First-principles data

With PBEsol, we obtain for Co₅CuTi₆ (Cmmm) a density of states within about 0.4 eV of the Fermi energy of 1.124 states/eV per atom, a spin polarization around the Fermi energy of 10.43 % and a largest on-site spin moment of 0.747 μ_B. Calculations on Co₄Cu₃ (I4/mmm) with PBEsol yield a volume of 10.8 Å^3/atom. Calculations on BaPbPCl (R3m) with PBEsol yield an elastic Debye temperature θD of 164.3 K. Calculations on Ag3Cd2AsO6 (C2/m) with CHGNet 0.3.0 (machine-learned potential) yield a volume of 14.8 Å^3/atom. Calculations on NiAgAs (F4̄3m) with optB88-vdW yield a density of states within about 0.2 eV of the Fermi energy of 0.690 states/eV per atom, an average vF of 5.238 10⁵ m/s, a polycrystalline shear modulus in the Voigt-Reuss-Hill approximation of 5.69 GPa, an isotropic Young's modulus in the Voigt–Reuss–Hill (VRH) scheme of 16.76 GPa, an elastic tensor component C11 of 134.6 GPa and an elastic tensor component C12 of 88.66 GPa. Calculations on MnGaAl₃ (Imma) (spins alternating (110) planes) with LDA yield a calculated bandgap of 0.00 eV. With r²SCAN, we obtain for Li₂S (Pnma) an aggregate shear-wave velocity VS of 3.728 km s⁻¹ and an elastic Debye temperature θD of 505.3 K. With r2SCAN+rVV10, we obtain for SiMnSe4 (C2/m) a formation energy from the elements of -0.55 eV/atom. Calculations on KTaO3 (Pm-3m) with HSE06 yield a calculated bandgap of 3.51 eV. In experiments on it, the band gap is 3.6 eV (perovskite). With SG4, we obtain for TaCu2 (I4/mmm) a B0 of 182 GPa. With r²SCAN, we obtain for Ti4NbCN4 (R3m) a density of states within about 0.2 eV of the Fermi energy of 0.390 states/eV per atom. With r2SCAN+rVV10, we obtain for HfTi₂PtSe₈ (P2/m) (+2.4% shear strain between [100] and [010]) a density of states within about 0.4 eV of the Fermi energy of 0.239 states/eV per atom, a ΔE vs. the undeformed cell of 1.758 meV/atom and a τ of 1.000 GPa. Calculations on PtCoSi4 (R-3m) with PBEsol yield a density of states within about 0.4 eV of the Fermi energy of 0.224 states/eV per atom. With r²SCAN, we obtain for Hf3Nb3Ru4Ir2 (P4/mmm) a calculated density of 13.46 g/cc, an avg. NN distance rNN of 2.774 angstrom, a unit-cell edge length a of 4.624 angstrom, a cell length c of 9.247 angstrom and a Nb-site bond length averaged over the 8 nearest neighbours of 2.779 angstrom. With r²SCAN, we obtain for ScGa₃Al₃Sb₇ (R3m) a calculated density of 4.674 g/cc, an avg. NN distance rNN of 2.680 angstrom, a unit-cell edge length a of 4.377 angstrom, a cell length c of 76.29 angstrom and a Sc-site bond length averaged over the 4 nearest neighbours of 2.832 angstrom. With PBEsol, we obtain for SrSnTeO₆ (P312) a formation energy from the elements of -1.90 eV/atom. With PBEsol, we obtain for Mg₄La₄Li₃CdIn₄ (P4̄3m) a density of states within about 0.4 eV of the Fermi energy of 0.460 states/eV per atom, a polycrystalline shear modulus in the Voigt-Reuss-Hill approximation of 24.70 GPa, an isotropic Young's modulus in the Voigt–Reuss–Hill (VRH) scheme of 62.88 GPa, an elastic tensor component C11 of 70.34 GPa, an elastic tensor component C12 of 34.12 GPa and an elastic tensor component C44 of 30.40 GPa. With PBEsol, we obtain for Li₂AgF₃ (P3̄m1) (at 4.5 GPa) a median optical excitation energy of 7.965 eV. With r2SCAN+D3(BJ), we obtain for V4TiC5 (R-3m) (-1% biaxial strain in the (0001) plane) a calculated bandgap of 0.00 eV. Calculations on Cd₃Hg₂S₅ (Imm2) with PBEsol yield a B0 of 61 GPa. Calculations on a 2D sheet of In₂Si₂P₃Br₃ (on the lattice of Al2Si2P3Br3) with N12-SX yield a calculated bandgap of 2.21 eV. With r2SCAN+rVV10, we obtain for Ge₂MnTe₄ (R3̄m) a volume of 27.2 Å^3/atom. Calculations on CrPt₄Ni₃ (I4/mmm) (-3.6% uniaxial strain along [001]) with LDA yield a total magnetic moment per atom of 0.08 μB/atom. Calculations on W₃Mo₄ (I4/mmm) with r²SCAN (remark: doubtful) yield a density of states within about 0.2 eV of the Fermi energy of 0.458 states/eV per atom. With r²SCAN, we obtain for MgTiO₃ (R32) (R32 order with 75% unlike pairs) a volume of 10.2 Å^3/atom. When MgTiO3 (R-3) is measured, the volume is 10.26 Å³/atom (diffraction). Calculations on MgCdGe₂P₃As (P1) with HSE06 yield a calculated smallest valence-to-conduction band gap at the same k-point of 1.941 eV and a median optical excitation energy of 4.692 eV. Calculations on Mn₂AlIn (P4/mmm) with SevenNet-0 (machine-learned potential) (remark: without LO-TO splitting) yield a maximum zone-center phonon frequency (no LO-TO splitting) of 257 1/cm. Calculations on Sc2S3 (Fddd) (-1.2% biaxial strain in the (001) plane) with r²SCAN yield a volume of 21.0 Å^3/atom. With r2SCAN+rVV10, we obtain for CCl₃F₃Si (C2/m) (at 6 GPa) a volume of 15.8 Å^3/atom. Measurements on CCl3F3Si (C2/m) at ambient pressure find a volume of 21.24 Å³/atom (diffraction). Calculations on Ag₂Cu₅ (I4/mmm) (started as I4/mmm) with BEEF-vdW yield a density of states within about 0.2 eV of the Fermi energy of 0.286 states/eV per atom. Calculations on Ni₂AgCuAl₆ (P3m1) with r²SCAN yield a unit-cell edge length a of 4.123 angstrom, a cell length c of 9.989 angstrom, a calculated density of 5.089 g/cc, an avg. NN distance rNN of 2.411 angstrom, a shortest bond length from Cu to its first coordination sphere of 2.440 angstrom and a first-shell Cu bond distance (max.) of 2.877 angstrom. With HSE06, we obtain for AgBC₄N₄ (P4̄3m) (at 6 GPa) a calculated smallest valence-to-conduction band gap at the same k-point of 5.944 eV.